First-principles data

Q: What does DFT-PBE give for AlB2-type yttrium diboride (P6/mmm, hexagonal) (ε_biax = +2% in the (0001) plane)?
A: The lattice parameter a is 3.362 Å, the c-axis length is 3.822 Å, the mass density is 4.906 g/cm3, the mean distance to the closest neighbouring atom is 2.202 Å, the shortest B–neighbor distance in the first coordination shell is 1.941 Å and the maximum first-shell B–neighbour separation r_max is 1.941 Å.
Experiment gives unstrained YB2 (AlB2 type, P6/mmm) a density of 5.05 g/cm³ (calculated from the unit cell). Experiment gives unstrained YB2 (P6/mmm) a = 3.304, c = 3.843 Å (polycrystal, X-ray diffraction).